crystal	space group	case	experimental value	method	V/N [Å³ per atom]
L12 PdFe3	No. 221	spins alternating (111) planes	PdFe3 (Pm-3m): volume = 13.91 Å³/atom (diffraction)	GGA-PBE	12.6
SnPbZr2O6	No. 25	+0.75% uniaxial strain along [010]	-	SevenNet-l3i5 (machine-learned potential)	15.2
La2RuAlO6	No. 123	-	-	GGA-PBEsol	11.4
Cu2Cd2N	No. 123	at 6 GPa	-	GGA-PBE	15.0
CdHgZnS3	No. 156	-1.2% biaxial strain in the (0001) plane	-	GGA-PBEsol	22.8
TiN	F-43m	-	TiN (Fm-3m): volume = 9.49 Å³/atom (diffraction)	SevenNet-0 (machine-learned potential)	12.2
NiFe	No. 221	-	NiFe (P4/mmm): volume = 11.49 Å³/atom (diffraction)	GGA-PBE	11.6
Sn3ZnO4	No. 25	-	-	MACE-MPA-0+D3(BJ) (machine-learned potential)	18.0